Simulation summary

Formula	Space group	Case	Functional	Result	experimental value
rock-salt GaTe	Fm-3m	+4.5% shear strain between [001] and [110]	r2SCAN meta-GGA	average nearest-neighbour interatomic distance 2.931 Å; shortest Ga–neighbor distance in the first coordination shell 2.931 Å; maximum first-shell bond length around gallium 2.931 Å	-
orthorhombic LaYPtCu	Amm2	on the lattice of LaYPtPd	r2SCAN meta-GGA	electron-phonon resistivity at 300 K 36.3 μΩ-cm	-
InSb-IV	Cmcm	-	AM05	volume per atom 27.0 A^3/atom	InSb (F-43m): volume 33.98 Å³/atom (diffraction)
double perovskite LiLa2NbO6	-	-1% biaxial strain in the (001) plane	MACE-MPA-0 (machine-learned potential)	elastic strain energy 1.256 meV/atom; average of the two in-plane principal stresses (tension taken as positive) -1.536 GPa	-